First-principles data

According to r2SCAN, Nb3LiCl8 [Cmce] has an elastic constant C44 of 15.8 GPa, an elastic constant C55 of 12.3 GPa and an elastic constant C66 of 10.8 GPa.
At the r2SCAN level, GaPt4La2As3 [P-4m2] shows a density of states at the Fermi energy including spin-orbit interaction of 0.39 per eV per atom.
According to r2SCAN, Ir2Ta2Sr [I4/mmm] has a mean atoms-in-molecules (AIM) charge on Sr of 1.36 e, a mean atoms-in-molecules (AIM) charge on Ta of 1.25 e and a mean atoms-in-molecules (AIM) charge on Ir of -1.93 e.
At the r2SCAN+rVV10 level, Bi4In2YBa2 [C2/m] shows an atomic volume of 35 Å³/atom.
According to r2SCAN, IrZrSc [Pnma] has a K0 of 120 GPa.
At the r2SCAN level, RbZn2BO3Br2 [R32] shows a number of 2p electrons per oxygen atom in filled states of 5.2, a centroid of the occupied O 2p PDOS (E_VBM = 0) of -3.01 eV, a number of 4p electrons per bromine atom in filled states of 5.7 and a centroid of the occupied Br 4p PDOS (E_VBM = 0) of -0.80 eV.
At the r2SCAN level, Ga5Pt2Ba [Immm] shows a CIELAB lightness L* of 84, an a* value of 0.00, a CIELAB b* of 9 and a C* of 9.
At the r2SCAN with spin–orbit coupling level, Mg2Co3Sn [P63/mmc] shows a MAE density of 2.34 MJ/m³, a magnetocrystalline anisotropy energy of 0.45 meV per magnetic atom, a magnetic anisotropy field HK of 10 T, a κ (magnetic hardness) of 2.95, a theoretical (BH)_max of 67 kJ/m³ and a spin contribution to the magnetization of 0.58 T.
According to r2SCAN, Al2Cu4TiHf [P4/mmm] has a number of 3p electrons per aluminum atom in filled states of 2.8 and a DOS-weighted average of E − EF over occupied Al 3p states of -3.67 eV.
According to r2SCAN, Sr5B3O9Cl [C2221] has an atomic volume of 15 Å³/atom. Experiment gives Sr5B3O9Cl (C2221) a volume of 14.64 Å³/atom (diffraction).
According to r2SCAN, V3GaCoSe8 [R3m] has a shear modulus μ of 38.0 GPa, a tensile modulus of 94.4 GPa, a Poisson's ratio of 0.24, a mass per unit volume of 5.68 g/cm³, an inverse volume compressibility of 60.6 GPa and an elastic anisotropy (universal index) of 0.50.
At the r2SCAN level, NaInHfF6 [P-31c] shows a minimum Hf–F interatomic distance of 2.01 Å, a minimum Na–F interatomic distance of 2.30 Å and a minimum In–F interatomic distance of 2.78 Å.
According to r2SCAN, CuSc4C2 [Cmcm] (remark: metallic, and in good metals electrons carry most of the heat) has a B/G of 2.05, a speed of sound (longitudinal) of 6.72 km/s, a speed of sound (transverse waves) of 3.65 km/s, a Debye-averaged speed of sound of 4.07 km/s, a θD of 481 K and a minimum phonon thermal conductivity of 1.2 W m-1 K-1.
At the r2SCAN level, YPdAl2 [Cmcm] shows an elastic constant C11 of 179 GPa, an elastic constant C12 of 78.1 GPa, an elastic constant C13 of 93.4 GPa, an elastic constant C22 of 130 GPa, an elastic constant C23 of 43.3 GPa and an elastic constant C33 of 150 GPa.
According to r2SCAN, Au2Pd6B [Fm-3m] has a mean Pd Bader volume of 15.2 Å³, a mean Au Bader volume of 18.2 Å³ and a mean B Bader volume of 5.4 Å³.
According to r2SCAN+U, NpRhYO6 [P-31c] has a modulus of the Np atomic spin moment with SO coupling of 1.02 Bohr magnetons.
At the r2SCAN+U level, Cu2MnP2O8 [P1] shows an elastic constant C44 of 40.9 GPa, an elastic constant C55 of 38.5 GPa, an elastic constant C66 of 62.9 GPa, an elastic constant C14 of -20.2 GPa, an elastic constant C15 of 30.9 GPa and an elastic constant C16 of -17.6 GPa.
At the r2SCAN level, Al4AgPtSr2 [Amm2] shows a CIELAB lightness L* of 73, an a* value of 4, a CIELAB b* of -2 and a C* of 4.
According to r2SCAN+U+rVV10, Rb2MnSnBr6 [Fm-3m] has a conduction-band effective mass of 0.38 m_0.
At the r2SCAN level, Pt2Rh5Ru2 [P-1] shows an interband ε2 at 3 eV of 17 and an interband ε2 at 5 eV of 4.0.
At the r2SCAN level, Sn2Ag8Mg [Immm] shows an atomic volume of 19 Å³/atom.
According to r2SCAN+rVV10, LaCa3Se4 [I4/mmm] has an interband ε2 at 0.5 eV of 0.13, an interband ε2 at 0.75 eV of 0.26, an interband ε2 at 1 eV of 1.1, an interband ε2 at 1.25 eV of 0.31, an interband ε2 at 1.5 eV of 0.56 and an interband ε2 at 2 eV of 0.78.
According to r2SCAN, ScRuGa5 [P4/mmm] has a spectral reflectance R(λ) at 450 nm of 49 %, a spectral reflectance R(λ) at 550 nm of 50 %, a spectral reflectance R(λ) at 633 nm of 52 % and a spectral reflectance R(λ) at 650 nm of 53 %.
At the r2SCAN level, SnPtCoSc [F-43m] shows an interband ε2 at 3 eV of 14 and an interband ε2 at 5 eV of 11.
At the r2SCAN+U level, Fe2NiSr3O9 [P-3m1] shows an atomic volume of 11 Å³/atom.
According to r2SCAN, BiLaO2Te [I4mm] has an E(VB) − E(VB−1) of 0.91 eV.
At the r2SCAN level, Ir2FeV [P4/mmm] shows a local magnetic moment on V of -1.12 Bohr magnetons, a local magnetic moment on Fe of 2.86 Bohr magnetons and a local magnetic moment on Ir of 0.16 Bohr magnetons.
At the HSE06 level, YSiF7 [P21/c] shows a calculated electronic band gap of 10.2 eV.
At the r2SCAN+rVV10 level, Bi6PdBa2 [P-3m1] shows a density of states at the Fermi energy including spin-orbit interaction of 0.69 per eV per atom.
At the r2SCAN+U level, Sr2EuCu2GaO7 [Ima2] shows a number of 4s electrons per gallium atom in filled states of 0.5, a centroid of the occupied Ga 4s PDOS (E_VBM = 0) of -5.59 eV, a number of 4p electrons per gallium atom in filled states of 0.8, a centroid of the occupied Ga 4p PDOS (E_VBM = 0) of -3.22 eV, a number of 2p electrons per oxygen atom in filled states of 5.1 and a centroid of the occupied O 2p PDOS (E_VBM = 0) of -2.43 eV.
At the r2SCAN level, SnPdMgSc [F-43m] shows a plasma frequency of 5.01 eV, an rms electron group velocity at EF of 7.45 ×10⁵ m/s and a λ × ρ0 of 14.7 ×10⁻¹⁶ Ω m².
At the r2SCAN level, Bi2MoSc6 [P-62m] shows a mean atoms-in-molecules (AIM) charge on Sc of 1.31 e, a mean atoms-in-molecules (AIM) charge on Mo of -3.86 e and a mean atoms-in-molecules (AIM) charge on Bi of -2.01 e.